DFT results

[r2SCAN] monoclinic ordered Ba2Sn0.5Si0.5Se4 [Pm, no. 6]: electron effective mass = 0.49 m_e
[TPSSh] monoclinic GaIn2NaI4 [P2/m, no. 10], uniaxial strain ε = -0.75% along [001]: calculated band gap = 1.91 eV
[LDA (VWN)] PtIr2Cu3 [P-6m2], on the lattice of PtNi2Cu3: density of states within about 0.2 eV of the Fermi level = 0.969 states/eV per atom
[DD-RSH-CAM] orthorhombic CaB2S4 [Cccm, no. 66]: calculated band gap = 3.87 eV
[EV93] cubic ordered Hg0.25Zn0.75Te [P-43m, no. 215] (remark: doubtful): mean electronic relative permittivity = 9.030, long-wavelength refractive index (mean over directions) = 3.005
[HISS] trigonal ordered Hf0.5Zr0.5S0.75Se1.25 [P3m1, no. 156], under biaxial strain of -1.5% in the (0001) plane: calculated band gap = 1.02 eV
[MS-PBEl] trigonal ordered Ga0.75Al0.25P0.5Sb0.5 [P3m1, no. 156]: density of states within about 0.2 eV of the Fermi level = 0.032 states/eV per atom
[PBEsol] tetragonal Fe2SrP2 [I4/mmm, no. 139]: lattice constant a = 3.783 Å, lattice constant c = 11.07 Å, density = 5.477 g/cm³, mean distance to the nearest neighbour = 2.374 Å, mean distance from Sr to its 22 nearest neighbours = 3.407 Å [measured: a = 3.825, c = 11.612 Å (crystal structure determination)]
[r2SCAN+D3(BJ)] spinel Hf3N4: highest zone-centre vibration of the computed cell = 825.7 cm⁻¹
[PBEsol] CaTlO6I [P312]: volume = 14.1 Å³/atom
[PBEsol] cubic SnS2 [Fd-3m, no. 227], uniaxial strain ε = -3.6% along [001]: volume = 22.9 Å³/atom
[PBEsol] rhombohedral Li2RbSb [R3m, no. 160] (remark: doubtful: the gap is so narrow that the bands may be inverted): hole mass (harmonic mean over directions) = 0.410 m_e
[r2SCAN+D3(BJ)] orthorhombic SnMgAs2 [Pna21, no. 33]: formation energy = -0.40 eV/atom
[LDA] cubic Lu2BaS4 [Fd-3m, no. 227]: calculated smallest direct gap = 2.387 eV
[MS0] cubic Fe2MnSi [Fm-3m, no. 225], uniaxial strain ε = +0.75% along [001]: volume = 10.4 Å³/atom [measured: unstrained Fe2MnSi (Fm-3m): volume 10.92 Å³/atom (diffraction)]
[WC] chalcopyrite ZnSiP2 [I-42d, no. 122]: formation energy = -0.32 eV/atom [measured: formation enthalpy -123.9 kJ/mol]
[PBEsol] monoclinic AgLuSrSe3 [C2/m, no. 12]: bulk modulus = 57 GPa
[optB88-vdW] trigonal ordered PtSe1.5Te0.5 [P3m1, no. 156], uniaxial strain ε = +1% along [1-100]: density of states within about 0.2 eV of the Fermi level = 0.298 states/eV per atom, energy relative to the unstrained cell = 0.778 meV/atom, uniaxial stress, positive in tension = 1.044 GPa
[HISS] cubic RuTa3 [Pm-3n, no. 223] (remark: doubtful: it includes the strain energy of another functional's geometry): energy relative to the P4/mmm structure = 89.37 meV/atom
[RPA@r2SCAN] CrNbC2 [Pmm2]: formation energy = -0.01 eV/atom
[rVV10] Mg2BrI3 [Pm], -1.5% uniaxial strain along [010]: energy relative to the unstrained cell = 1.059 meV/atom, uniaxial stress, positive in tension = -0.675 GPa
[r2SCAN] Mg2HfZr3In6 [I4mm], at 4.5 GPa: change in volume = -4.960 %
[HSE06] orthorhombic Ti3MoCN [Amm2, no. 38]: density of states within about 0.2 eV of the Fermi level = 0.385 states/eV per atom
[r2SCAN] tetragonal V2Ba2Se2OF2 [I4/mmm, no. 139], uniaxial strain ε = +0.75% along [100] (remark: not the ground state): lowest optical phonon at the zone centre (negative if imaginary) = 71.60 cm⁻¹